DFT results

According to DSH, beta-Si3N4 in P63/m has a computed widest gap near the Fermi level of 7.161 eV and a computed gap between filled and empty levels of 7.161 eV. In experiments on Si3N4 (amorphous), the band gap is 5.0 eV (approximate value).
At the HSE06 level, a neutral Ga vacancy (site 2 of 4) in In2Ga6P7As in Cm (32-atom cell) shows a computed widest gap near the Fermi level of 1.033 eV and a computed gap between filled and empty levels of 0.000 eV.
According to HSE06, Co substituting for Cu in orthorhombic copper germanate in Pmma, no. 51 (1-in-6 replacement) (remark: not the ground state) has a computed widest gap near the Fermi level of 2.917 eV, a computed gap between filled and empty levels of 2.917 eV, a net spin moment of the cell of 8 μB and a largest spin moment on one atom of 2.662 μB. Experiment gives undoped CuGeO3 (orthorhombic chain germanate, Pmma) a band gap of 3.5 eV (optical absorption).
According to HSE06, trigonal CsNaPH in P3m1, no. 156 has a computed widest gap near the Fermi level of 1.909 eV and a computed gap between filled and empty levels of 1.909 eV.
According to vdW-DF2, Te substituting for Se in ZnIn2Se4 in P-42m (1 in 16) has a computed widest gap near the Fermi level of 0.755 eV and a computed gap between filled and empty levels of 0.755 eV. Experimentally, undoped ZnIn2Se4 (defect chalcopyrite, I-4) has a band gap of 1.82 eV (photoelectric).
At the HSE06 level, S substituting for O (site 5 of 8) in monoclinic ScAlNb2O8 (scandium aluminum niobium oxide) in Cm, no. 8 (1-in-32 replacement) shows a computed widest gap near the Fermi level of 3.601 eV and a computed gap between filled and empty levels of 3.601 eV.
According to r2SCAN0, Au substituting for Ni in hexagonal barium nickelate in P6_3mc, no. 186 (1-in-6 replacement) (remark: doubtful: the run may have ended in a false, metastable or unconverged electronic or spin state) has a computed widest gap near the Fermi level of 1.917 eV and a computed gap between filled and empty levels of 0.000 eV.
At the r2SCAN+SOC level, a nanosheet of Hf3Zr2S8Te2 shows a computed widest gap near the Fermi level of 0.297 eV and a computed gap between filled and empty levels of 0.297 eV.
At the HSE06 level, a neutral vacant N site (site 3 of 5) in monoclinic Ga5AlN5P in Cm, no. 8 (36 atoms/cell) shows a computed widest gap near the Fermi level of 0.351 eV and a computed gap between filled and empty levels of 0.000 eV.
According to PBEsol, Bi substituting for Cd in wurtzite-stannite copper cadmium germanium sulfide (1-in-4 replacement) (remark: doubtful: the moment doesn't fit the electron count, so bands are partly filled on this k-mesh) has a computed widest gap near the Fermi level of 0.531 eV and a computed gap between filled and empty levels of 0.000 eV. Experiment gives undoped Cu2CdGeS4 (orthorhombic wurtzite-like, Pmn21) a band gap of 2.05 eV (quoted from earlier experiment).
At the PBE0 level, triclinic NaInSb (sodium indium antimonide) in P1, no. 1 (remark: doubtful) shows a computed widest gap near the Fermi level of 0.849 eV and a computed gap between filled and empty levels of 0.849 eV.
At the r2SCAN+rVV10 level, Rh substituting for Hf in monoclinic HfO2 in P21/c (1 in 8) (remark: doubtful) shows a computed widest gap near the Fermi level of 1.636 eV. As measured, undoped HfO2 (monoclinic, P21/c) has a band gap of 5.8 eV.
According to DSH, MgLa2O4 in Cmce has a computed widest gap near the Fermi level of 5.796 eV and a computed gap between filled and empty levels of 5.796 eV.
According to rev-vdW-DF2, a neutral S-on-Se antisite (site 1 of 6) in HfSnSSe3 in P3m1 (36-atom cell) has a computed widest gap near the Fermi level of 0.212 eV and a computed gap between filled and empty levels of 0.212 eV.
At the LDA level, O substituting for N (next to 2 Al and 2 Ga) in monoclinic Ga2Al2NP3 in Pm, no. 6 (1-in-4 replacement) shows a computed widest gap near the Fermi level of 0.438 eV and a computed gap between filled and empty levels of 0.000 eV.
At the HISS level, Sb substituting for Si in cubic CsKSiH6 in F-43m, no. 216 (1-in-8 replacement) shows a computed widest gap near the Fermi level of 2.699 eV and a largest spin moment on one atom of 0.070 μB.
According to sX-LDA, a neutral Sn-on-Pt antisite defect in monoclinic SnPt2S2Se4 in C2/m, no. 12 (27 atoms/cell) has a computed widest gap near the Fermi level of 0.674 eV and a computed gap between filled and empty levels of 0.674 eV.
According to rVV10, Cl substituting for Se in α-tin monoselenide in Pnma, no. 62 (12.5% Cl substitution) has a computed widest gap near the Fermi level of 0.331 eV and a computed gap between filled and empty levels of 0.000 eV. In the lab, undoped SnSe (Pnma) shows a band gap of 0.9 eV (indirect).
At the ωB97X level, perovskite cadmium metastannate shows a computed widest gap near the Fermi level of 7.465 eV and a computed gap between filled and empty levels of 7.465 eV. Experimentally, it has a band gap of 3.0 eV (powder).
According to vdW-DF3-opt2, C substituting for Zn in ilmenite-type zinc metastannate in R-3, no. 148 (1-in-8 replacement) has a computed widest gap near the Fermi level of 0.760 eV and a computed gap between filled and empty levels of 0.720 eV. Measurements on undoped ZnSnO3 (R-3) find a band gap of 3.7 eV (powder, optical absorption).
At the LDA level, a neutral vacant Ta site in a sheet of TaOI2 (32 atoms/cell) (remark: doubtful: a missing or small moment may come from starting with too little spin, or none) shows a computed widest gap near the Fermi level of 0.493 eV.
At the HSE06 level, trigonal Pb3Hf2TiO9 (lead hafnium titanium oxide) in P3m1, no. 156 shows a computed widest gap near the Fermi level of 3.965 eV and a computed gap between filled and empty levels of 3.965 eV.
At the HSE06 level, Br substituting for F in a sheet of copper(III) fluoride (1-in-24 replacement) shows a computed widest gap near the Fermi level of 2.017 eV.
At the PBEsol level, Cu substituting for Mg (site 1 of 2) in beta-magnesium molybdate (1-in-4 replacement) shows a computed widest gap near the Fermi level of 2.115 eV and a computed gap between filled and empty levels of 0.031 eV. When undoped MgMoO4 (C2/m) is measured, the band gap is 4.97 eV (single crystal, optical absorption edge).
At the HSE06 level, Ca substituting for Ti in pseudobrookite-type aluminum titanate (1-in-6 replacement) shows a computed widest gap near the Fermi level of 4.286 eV and a computed gap between filled and empty levels of 4.286 eV.
At the MS-PBEl level, a neutral Te-on-In antisite defect (site 4 of 4) in triclinic In4Ga4Se7Te in P1, no. 1 (32 atoms/cell) shows a computed widest gap near the Fermi level of 0.362 eV and a computed gap between filled and empty levels of 0.362 eV.
At the BLYP level, monoclinic Y2InAlN4 (yttrium indium aluminum nitride) in Pm, no. 6 shows a computed widest gap near the Fermi level of 1.090 eV and a computed gap between filled and empty levels of 1.090 eV.
At the PBE0 level, Ta substituting for Al in chalcopyrite silver aluminium selenide (1-in-8 replacement) (remark: doubtful) shows a computed widest gap near the Fermi level of 1.258 eV. Experiment gives undoped AgAlSe2 (I-42d) a band gap of 2.55 eV.
According to HISS, W substituting for Ge in monoclinic Ge2N2O in Cm, no. 8 (1-in-12 replacement) (remark: doubtful) has a computed widest gap near the Fermi level of 2.591 eV.
According to LDA, trigonal CsScHgF6 (cesium scandium mercury fluoride) in P312, no. 149 has a computed widest gap near the Fermi level of 3.208 eV and a computed gap between filled and empty levels of 3.208 eV.
At the rVV10 level, triclinic InSbSTe2 in P1, no. 1 shows a computed widest gap near the Fermi level of 0.206 eV and a computed gap between filled and empty levels of 0.206 eV.
At the MS2 level, a neutral vacant Br site in a sheet of Bi2O2ClBr (in-plane strain εxx = εyy = -2%, 24 atoms per cell) (remark: doubtful: the moment doesn't fit the electron count, so bands are partly filled on this k-mesh) shows a computed widest gap near the Fermi level of 2.347 eV and a computed gap between filled and empty levels of 0.000 eV.